Calculated properties

Li2In2SiSe6 (space group Cc)
functional: optB86b-vdW
calculated Eg: 1.40 eV
observed: band gap = 2.54 eV (powder)

hexagonal UB2 (uranium diboride) (space group P6/mmm)
functional: MS2
lattice parameter a: 3.031 angstrom
unit-cell parameter c: 4.015 angstrom
observed: a = 3.136, c = 3.988 Å (AlB2 type)

spinel zinc chromite
functional: DFT (r2SCAN)
C33: 280 GPa
C44: 90.0 GPa
C66: 90.0 GPa

CrB-type yttrium monosilicide
functional: revTPSS
volume: 21.3 Å3/atom